With DFT (LDA), we obtain for orthorhombic CdZn3SeTeS2 in Pmm2, No. 25 a mean electron mass of 0.11 electron masses.

Calculations on rhombohedral magnesium cadmium zinc sulfide MgCd2ZnS4 in R3m, No. 160 with hybrid DFT (HSE06) (remark: without LO-TO splitting) yield a top optical phonon of 376 cm⁻¹.

With DFT (r2SCAN), we obtain for orthorhombic yttrium niobium oxide Y3NbO7 in Cmcm, No. 63 a hole mass (harmonic mean over directions) of 2.024 m_e.

Calculations on PdAu7 in Fm-3m with DFT (LDA) yield a theoretical band gap of 0.00 eV.

Calculations on tetragonal Rb2NaTiOF5 in I4mm, No. 107 with r²SCAN+D3(BJ) yield a volume of 14.9 Å³ per atom.

Calculations on orthorhombic GaAlB2Sb4 in Pmm2, No. 25 ((001) biaxial strain, ε = +2%) with DFT (r2SCAN) (remark: without LO-TO splitting) yield a top optical phonon of 504 cm⁻¹.

With DFT (r2SCAN), we obtain for tetragonal indium aluminum antimonide In4AlSb5 in I-4m2, No. 119 a hole mass (harmonic mean over directions) of 0.063 m_e.

With DFT (LDA), we obtain for tetragonal Tl2GeS in I-42d, No. 122 (remark: without LO-TO splitting) a top optical phonon of 220 cm⁻¹.

With DFT (PBEsol), we obtain for tetragonal intermetallic CaY2Ag2Au in I4mm, No. 107 a lowest optical phonon at the zone centre (negative if imaginary) of 29.43 cm⁻¹.

With rigid-ion Morse (force field), we obtain for orthorhombic TiSiO4 in Cmmm, No. 65 a lowest optical phonon at the zone centre (negative if imaginary) of 39.07 cm⁻¹.

With DFT (r2SCAN), we obtain for orthorhombic intermetallic BaSc2Zn2 in Cmmm, No. 65 a density of states within about 0.2 eV of the Fermi level of 1.180 states/eV per atom.

With vdW-DF3-opt2, we obtain for cubic zinc titanium oxide Zn2TiO4 in Fd-3m, No. 227 a volume of 10.9 Å³ per atom. When Zn2TiO4 (P4322) is measured, the volume is 10.81 Å³/atom (diffraction).